Calculated properties

r2SCAN+D3(BJ) predicts that Cd2Sc3InO8 (space group R-3m) (-1.2% biaxial strain in the (0001) plane) has a cell volume per atom of 12.9 A^3/atom.
DFT (PBEsol) predicts that ordered GaAs₀.₈Sb₀.₂ (space group #160) (pressurized to 6 GPa) has a cell volume per atom of 22.0 A^3/atom.
vdW-DF gives Cu₂HgSnS₄ (space group #121) (uniaxial strain ε = +1% along [110]) a cell volume per atom of 24.0 A^3/atom.
DFT (PBEsol) gives ordered Ga₀.₇₅Al₀.₂₅P (space group #160) a cell volume per atom of 20.2 A^3/atom.
DFT (PBEsol) gives ordered BeSnP₁.₅As₀.₅ (space group #5) a cell volume per atom of 20.1 A^3/atom.
DFT (LDA) gives tungsten(VI) sulfide (space group #130) a cell volume per atom of 22.6 A^3/atom.
r2SCAN+SOC predicts that Sr7CaN4 (space group R3m) has a cell volume per atom of 29.0 A^3/atom.
DFT (PBEsol) gives Sn₅C (space group #119) a cell volume per atom of 27.7 A^3/atom.
AM05 predicts that NbPtAg4 (space group F-43m) has a cell volume per atom of 16.6 A^3/atom.
DFT (PBEsol) gives NaLaSn₂O₆ (space group #146) a cell volume per atom of 12.8 A^3/atom.
r2SCAN+D3(BJ)-ATM predicts that Mg₂ScWO₆ (space group #146) has a cell volume per atom of 10.8 A^3/atom.
DFT (LDA) predicts that Ge₃C (space group #166) has a cell volume per atom of 16.4 A^3/atom.
DFT (PBEsol) predicts that Zn₂Sc₂Zr (space group #139) has a cell volume per atom of 19.1 A^3/atom.
DFT (PBEsol) predicts that Al₅NP₃As (space group #160) has a cell volume per atom of 18.8 A^3/atom.
Experimentally, unstrained VPt (P4/mmm) has a volume of 14.08 Å³/atom (diffraction). LAK gives VPt (space group P4/mmm) (-1% biaxial strain in the (001) plane) a cell volume per atom of 14.2 A^3/atom.
Experimentally, unstrained ZrSi (Cmcm) has a volume of 17.49 Å³/atom (diffraction). HISS predicts that CrB-type zirconium monosilicide ((010) in-plane biaxial strain of +1%) has a cell volume per atom of 17.6 A^3/atom.
DFT (r2SCAN) predicts that ordered Cd₀.₅Hg₀.₅Se (space group #115) has a cell volume per atom of 29.3 A^3/atom.
DFT (r2SCAN) predicts that YO (space group P63/mmc) has a cell volume per atom of 14.0 A^3/atom.
hybrid DFT (HSE06) predicts that Y₂ScRh₃Ni₃In₃ (space group #44) ((010) in-plane biaxial strain of -0.5%) has a cell volume per atom of 16.9 A^3/atom.
MACE-MPA-0 (machine-learned potential) gives Ti₂V₂N₃ (space group #12) a cell volume per atom of 10.1 A^3/atom.
hybrid DFT (HSE06) predicts that ordered Mg₀.₂Cd₀.₈Te (space group #160) (uniaxial strain ε = +0.75% along [11̄00]) has a cell volume per atom of 35.1 A^3/atom.
r2SCAN+SOC predicts that MoTiSiGe₃ (space group #5) has a cell volume per atom of 15.0 A^3/atom.
DFT (PBEsol) gives SrAsH (space group #11) ((010) in-plane biaxial strain of -0.8%) a cell volume per atom of 21.2 A^3/atom.
r2SCAN+SOC gives SnCSi (space group #44) ((001) in-plane biaxial strain of +1.2%) a cell volume per atom of 17.4 A^3/atom.